Calculated properties

monoclinic Se6 Te1 Ti2 (No. 12), sheet, thickness 1 layer; MS-B86bl; electron affinity: 4.94 eV
PbRuTeO6 (P312); DFT (r2SCAN); largest spin moment on one atom: 1.272 μB
TaSi2C3 (P3m1), (11-20) surface, 5.6 Å film; PET-OMat-S (machine-learned potential); surface energy: 0.57 J/m2
low cristobalite (SiO2), (101) surface plane, 12.3 Å thick film; v2-sregTM; ionization energy: 8.42 eV; vs measured: SiO2 (amorphous): ionisation energy 9.4 eV
α-NaVO3(110), 13.8 Å thick film; r²SCAN+D3(BJ); theoretical band gap: 3.20 eV; vs measured: bulk NaVO3 (C2/c): band gap 3.1 eV (powder, 295 K, diffuse reflectance)
orthorhombic Co2 Ni1 Rb2 S4 (No. 69), neutral Ni monovacancy (V_{Ni}), supercell size: 36 atoms; DFT (r2SCAN); net spin moment of the cell: 10 μB; largest spin moment on one atom: 1.226 μB
orthorhombic Ba1 Pd1 S2 (No. 63), Se on the S site (Se_{S}), sublattice concentration 1/16; DFT-PBEsol; theoretical gap between filled and empty levels: 0.175 eV; theoretical widest gap near the Fermi level: 0.260 eV
tetragonal Ga1 Mg4 Sn3 (No. 123), neutral Sn monovacancy (V_{Sn}) (site 2 of 2), supercell size: 32 atoms; hybrid DFT (HSE06) (remark: doubtful); density of states within about 0.4 eV of the Fermi level: 0.368 states/eV per atom